DFT (PBEsol) predicts that Cs3F2Cl (P-3m1) has a volume per atom of 30.5 Å3/atom.

vdW-DF3-opt1 gives ordered Na0.8Cs0.2I (Immm, orthorhombic) a volume per atom of 37.5 Å3/atom.

DFT (PBEsol) predicts that Ti3Fe2Zn (P4/mmm) (at 7.5 GPa) has a volume per atom of 12.7 Å3/atom.

SCAN+rVV10 gives InLiSb (P-3m1, trigonal) a volume per atom of 27.2 Å3/atom.

DFT (PBEsol) gives Zn6S3Se2Te (P3m1, trigonal) ((0001) plane strained biaxially by +1.5%) a volume per atom of 22.1 Å3/atom.

SevenNet-l3i5 (machine-learned potential) predicts that TaBi2NaO6 (R3, rhombohedral) ((10-10) plane strained biaxially by -3%) has a volume per atom of 14.5 Å3/atom.

DFT-LDA gives RhNb4 (I4/m, tetragonal) a volume per atom of 16.6 Å3/atom.

PET-OMAD-S (machine-learned potential) predicts that Y2ScZn3 (P4/mmm) has a volume per atom of 20.5 Å3/atom.

WC gives TiZr2Mg (P4/mmm, tetragonal) a volume per atom of 20.9 Å3/atom.

MACE-MPA-0 (machine-learned potential) predicts that Ni4SrO8 (R-3m, rhombohedral) has a volume per atom of 12.8 Å3/atom.

HSE06 hybrid DFT gives Hf3Ti3MoW2Cu3 (Imm2) a volume per atom of 16.3 Å3/atom.

When NbSe2 (P63/mmc) is measured, the volume is 21.44 Å³/atom (diffraction). rev-vdW-DF2 predicts that niobium diselenide (NbSe2) (P6_3/mmc, hexagonal) has a volume per atom of 24.3 Å3/atom.

DFT (PBEsol) gives MoHfSi2C4 (P3m1, trigonal) ((0001) plane strained biaxially by -2%) a volume per atom of 11.9 Å3/atom.

r2SCAN meta-GGA predicts that Ga3La2Eu (P4/mmm, tetragonal) has a volume per atom of 26.6 Å3/atom.

Measurements on unstrained NbN (P63/mmc) find a volume of 10.55 Å³/atom (diffraction). r2SCAN meta-GGA predicts that delta′-niobium nitride (+1.5% strain applied along the [1-100] axis) has a volume per atom of 10.7 Å3/atom.

r2SCAN meta-GGA predicts that ordered Mg0.4Cd0.6S (R-3m, rhombohedral) has a volume per atom of 19.3 Å3/atom.

PET-MAD-S 1.6 (machine-learned potential) predicts that Cd4SSeTe2 (P-42m, tetragonal) has a volume per atom of 31.0 Å3/atom.

When InNb3 (Pm-3n) is measured, the volume is 18.64 Å³/atom (diffraction). DFT (PBEsol) predicts that InNb3 (P4/mmm, tetragonal) has a volume per atom of 18.4 Å3/atom.

BEEF-vdW gives Cu3Nb (P4/mmm, tetragonal) a volume per atom of 13.8 Å3/atom.

r2SCAN meta-GGA predicts that MgBa3O (Pm-3m, cubic) ((001) plane strained biaxially by +1%) has a volume per atom of 35.2 Å3/atom.

DFT (PBEsol) gives Pd3PtSn4 (Pm) a volume per atom of 19.0 Å3/atom.

r2SCAN+D3(BJ) predicts that Bi2ZnTe (R3m, rhombohedral) has a volume per atom of 33.6 Å3/atom.

PET-MAD-S 1.6 (machine-learned potential) predicts that BaLiP (P6_3/mmc, hexagonal) has a volume per atom of 25.5 Å3/atom.

As measured, unstrained WN (P-6m2) has a volume of 10.23 Å³/atom (diffraction). OFR2 gives NbO-type tungsten mononitride ((001) plane strained biaxially by +2%) a volume per atom of 11.9 Å3/atom.